Calculated properties

According to PBEsol, LaBrCl2 [#6] (remark: doubtful) has an electron band mass of 4.22 m0. At the SevenNet-l3i5 (machine-learned potential) level, BiGaO3 [#12] shows a bulk modulus B of 105 GPa. At the WC level, CoCdO2 [#166] (keeping the CoNiO2 lattice) shows a mean density of states in a window of roughly ±0.2 eV centred on EF of 0.985 states/eV per atom, an average electron speed at the Fermi level of 1.230 10⁵ m/s, a spin polarization around the Fermi energy of -63.38 % and a maximum spin magnetic moment on a single atom of 2.389 μB. At the r²SCAN level, RuCo2NiSi8 [R3m] shows a volume per atom of 13.2 Å³/atom. At the r²SCAN level, cubic SrSnO3 (at a pressure of 5 GPa) shows a volume per atom of 13.1 Å³/atom. As measured, SrSnO3 (Pnma) at ambient pressure has a volume of 13.13 Å³/atom (diffraction). According to LDA, CdSiAs2 [#39] has a heat of formation of -0.05 eV per atom. In experiments on CdSiAs2 (I-42d), the formation enthalpy is -74.5 kJ/mol. According to PBE+D3(BJ), HfGeTe4 [#36] ((010)-plane biaxial strain: +0.75%) has an a-axis length of 3.991 Å, a b-axis lattice constant of 15.49 Å, a unit-cell parameter c of 10.96 Å, a mass density of 7.465 g/cm3, an average nearest-neighbor distance of 2.742 Å and a shortest bond length from Hf to its first coordination sphere of 2.805 Å. When HfGeTe4 (Cmc21) is measured, a = 3.979, b = 15.953, c = 10.973 Å (290 K, diffraction, on the paper's own axes). When unstrained HfGeTe4 (orthorhombic, Cmc21) is measured, the density is 7.35 g/cm³ (113 K, X-ray density). At the rVV10 level, MgGe2TiO5 [#156] (at a pressure of 0.5 GPa) shows a volume per atom of 14.1 Å³/atom. According to rev-vdW-DF2, TiV2 [#227] (-0.75% uniaxial strain parallel to [111]) has a calculated electronic band gap of 0.00 eV. According to PET-OMat-S+D3(BJ) (machine-learned potential), Sc2GaAlN4 [#123] has a heat of formation of -1.34 eV per atom. At the HSE06@PBE level, rutile HfO2 [P42/mnm] (+0.8% biaxial strain in the (001) plane) shows a calculated electronic band gap of 5.78 eV. Experimentally, unstrained HfO2 (phase not stated) has a band gap of 5.68 eV (approximate value). According to PBE+D3(BJ), 1T-SnSe2 has an a-axis length of 3.835 Å, a unit-cell parameter c of 5.999 Å, a mass density of 6.012 g/cm3, an average nearest-neighbor distance of 2.727 Å, a shortest bond length from Se to its first coordination sphere of 2.727 Å and a longest Se bond length in the first coordination shell of 2.727 Å. Experimentally, it has a = 3.81, c = 6.133 Å (hexagonal layered, powder X-ray diffraction) and a density of 6.01 g/cm³ (trigonal). According to HSE06@PBE, InGa3Se3S [#156] has a calculated electronic band gap of 1.40 eV. According to PBE, wurtzite InSb has a volume per atom of 36.2 Å³/atom. Measurements on InSb (F-43m) find a volume of 33.98 Å³/atom (diffraction). At the PBEsol level, Mg3PAs [#67] (-1.2% uniaxial strain parallel to [001]) shows a longest Mg bond length in the first coordination shell of 2.673 Å and a strain averaged over the two transverse directions of 0.294 %. According to r2SCAN+D3(BJ), ordered Al0.5Ga1.5O3 [#146] ((0001)-plane biaxial strain: -1.5%) has a hole conductivity effective mass (directional harmonic mean) of 1.386 m0. According to PBE, GdFePt [#74] has a heat of formation of -0.62 eV per atom. According to WC, Hg3SeTe2 [#20] has a total energy with respect to the I-4m2-ordered phase of -2.634 meV atom⁻¹. According to PBEsol, Cd3Mn2Te5 [#166] (without spin polarization) has a mean density of states in a window of roughly ±0.4 eV centred on EF of 0.843 states/eV per atom and an E − EFM (FM-initialized reference) of 890.2 meV per Mn atom. At the AM05 level, Li3N [P6/mmm] (-0.5% biaxial strain in the (0001) plane) shows a calculated minimum vertical band gap of 1.194 eV. At the PBE+D3(BJ) level, PrBiTe2Cl2 [P4mm] shows a heat of formation of -1.27 eV per atom. According to PET-OMAD-S+D3(BJ) (machine-learned potential), RbAgGeF6 [P3m1] (+1.6% uniaxial strain along [0001]) has a volume per atom of 14.5 Å³/atom. At the PBE level, NiCu3 [#166] shows a volume per atom of 11.6 Å³/atom. According to optB86b-vdW, tetragonal BaTiO3 [#99] (+1% uniaxial strain parallel to [100]) (remark: doubtful) has a hole conductivity effective mass (directional harmonic mean) of 1.229 m0. At the PBEsol level, Ta2WC3 [#12] (-1.2% uniaxial strain parallel to [010]) shows an a-axis length of 13.60 Å, a b-axis lattice constant of 3.083 Å, a unit-cell parameter c of 6.257 Å, a mass density of 15.13 g/cm3, an average nearest-neighbor distance of 2.190 Å and a shortest bond length from Ta to its first coordination sphere of 2.196 Å. At the LDA level, Zn3CS [#47] shows a volume per atom of 14.4 Å³/atom. According to PBE, a 2D form of ordered MgCl0.5Br1.5 has an E_vac − E_VBM of 7.40 eV. According to PBE, Ti2Fe4InAs [#166] has a heat of formation of -0.23 eV per atom. According to PBEsol, Hf3Zr3Ti2O16 [#5] ((010)-plane biaxial strain: -0.5%) has a calculated minimum vertical band gap of 3.370 eV. According to PBEsol, GaAl2P3 [#156] (keeping the GaAl2As3 lattice) has an average nearest-neighbor distance of 2.456 Å and a mean bond length between the P site and its 4 nearest neighbours of 2.457 Å. At the PBE level, Ga5AlP6 [#8] shows a hole conductivity effective mass (directional harmonic mean) of 0.224 m0. At the LDA level, Si2TeO3 [#5] shows a calculated electronic band gap of 2.58 eV.